Simulation summary

[r²SCAN] wurtzite BeO [P63mc], +2% biaxial strain in the (10-10) plane: volume = 7.1 A^3/atom [experimental value: unstrained BeO (P63mc): volume 6.90 Å³/atom (diffraction)]
[r2SCAN+rVV10] HfZrTa2N4 [Pmm2]: volume = 11.1 A^3/atom
[GGA-PBEsol] In2Se [P-3m1], -0.5% biaxial strain in the (11-20) plane: volume = 26.0 A^3/atom
[GGA-PBEsol] AsP3 [R3]: volume = 19.4 A^3/atom
[r2SCAN+SOC] In2BNP2 [Cm]: volume = 17.1 A^3/atom
[PET-OMat-S (machine-learned potential)] SrMn2Sb2 [P-3m1] (remark: not the ground state; doubtful: it relaxed to a cell whose proportions differ from the given one's by over 8%): volume = 28.9 A^3/atom
[LDA] InGa5Sb6 [R3], +2% biaxial strain in the (0001) plane: volume = 29.6 A^3/atom
[LDA] HfCd [P4/nmm]: volume = 19.7 A^3/atom